Zr₂Zn₃ in P4/mbm, no. 127, (100) surface, 9.7 Å film by DFT-PBEsol -> workfunction 3.5 eV
GaAl₄P₄Sb in Cm, no. 8, neutral P vacancy defect (site 1 of 4), 30-atom cell by DFT-PBEsol -> average DOS within approximately ±0.4 eV of the Fermi level 0.132 states/eV per atom
Ir₂Co in I4/mmm, no. 139, (110) surface, 9.4 Å film by DFT-PBEsol -> average DOS within approximately ±0.2 eV of the Fermi level 1.337 states/eV per atom, spin polarisation near the Fermi level -14.76 %, largest atomic spin magnetic moment 1.229 Bohr magnetons
CaLaZnIn in F-43m, (110) surface, 8.0 Å film by DFT-r2SCAN (remark: doubtful) -> average DOS within approximately ±0.2 eV of the Fermi level 0.538 states/eV per atom
AlAsSiS in P3m1, no. 156, 2D slab, 1 layer by MS-PBEl -> computed band gap 2.1 eV
Hf₄MoPd in P4/mmm, no. 123 by DFT-r2SCAN -> average DOS within approximately ±0.4 eV of the Fermi level 1.138 states/eV per atom
Sc2Ti6As3P in Amm2 by PET-OMAD-S (machine-learned potential) -> speed of sound (shear waves, polycrystal) 3.496 km/s, Debye temperature ΘD from the average sound velocity 458.9 K
ZnP₂ in Pna2₁, no. 33 by r²SCAN+D3(BJ) -> V/N 19 Å^3/atom; vs measured: ZnP2 (P43212): volume 19.82 Å³/atom (diffraction)
Hf2Ti3N4 in P-3m1, O substituting for N (site 2 of 2), 1 in 16 by r²SCAN+D3(BJ) -> energy of substitution -1.4 eV
Mg₉In₂Sn in P4/mmm, no. 123, neutral interstitial In, 24-atom cell by GAM -> average DOS within approximately ±0.4 eV of the Fermi level 0.409 states/eV per atom
Pd2InAl, (110) film, about 9 Å thick, with Hf for the outermost Al by DFT-PBEsol -> average nearest-neighbor distance ⟨dNN⟩ 2.642 Å, vertical distance between the top and bottom atoms 7.172 Å, shortest interatomic distance between a substituted site and the remainder of the film 2.693 Å
GeTe, neutral Ge on the Te site in a sheet, 36-atom cell, Ge-rich by DFT-PBEsol -> formation energy E_f 1.2 eV
ScTiIrNi in F4̄3m, no. 216 by r²SCAN+rVV10 -> average DOS within approximately ±0.4 eV of the Fermi level 0.822 states/eV per atom
MgPd₇As₂Te₂ in I4/mmm, no. 139, Ge dopant on an As site, 1 in 4 by TM (remark: doubtful: it includes the strain energy of another functional's geometry) -> energy of substitution 0.3 eV
ordered Hg₀.₅Zn₀.₅Se in Pna2₁, no. 33, (100) surface, 14.3 Å film by PBEsol+D3(BJ) (remark: doubtful: it includes the strain energy of another functional's geometry) -> surface energy γ 0.5 J m⁻²
VCo₂Ge in I4/mmm, no. 139 by DFT-PBEsol -> C13 211.3 GPa, C33 249.6 GPa, C44 128.7 GPa, largest atomic spin magnetic moment 1.010 Bohr magnetons, ν (Hill average) 0.372, vL (polycrystal) 5.931 km/s
Pd₄Au₄Ag in I4/mmm, no. 139, (100) surface, 12.7 Å film by DFT-r2SCAN -> workfunction 5.0 eV
Sr₂Zn₃InAl₄ in P4̄m2, no. 115, neutral Al vacancy defect (site 2 of 3), 30-atom cell by DFT-PBEsol -> average DOS within approximately ±0.4 eV of the Fermi level 0.380 states/eV per atom
Ta₄Mo₃ in I4/mmm, no. 139, Zr dopant on a Ta site (14-fold site), 1 in 20 by DFT-HSE06 -> average DOS within approximately ±0.4 eV of the Fermi level 0.794 states/eV per atom
Nb₂VPd₉ in P4/mmm, no. 123, neutral vanadium on the Nb site, 24-atom cell by r²SCAN+D3(BJ) -> average DOS within approximately ±0.4 eV of the Fermi level 0.542 states/eV per atom, spin polarisation near the Fermi level 56.70 %
NaIn2BiI6 in R3, neutral I vacancy (site 1 of 2), 30-atom cell, from the pure elements by SCAN+rVV10 (remark: doubtful: it includes the strain energy of another functional's geometry) -> formation energy E_f 2.3 eV
ScAgTe₂O₈ in Cmmm, no. 65 by DFT-HSE06 -> computed lowest direct band-gap energy E_dir 0.828 eV
GeS2 in I-42d, Fe substituting for Ge, 1 in 16 by DFT (LDA) -> net magnetic moment of the simulation cell (spin only) 4 Bohr magnetons, largest atomic spin magnetic moment 2.813 Bohr magnetons
Ta₂ReS₅Se in Cm, no. 8, 2D slab, 1 layer by r²SCAN+rVV10 (remark: doubtful: it includes the strain energy of another functional's geometry) -> E_form -1.0 eV/atom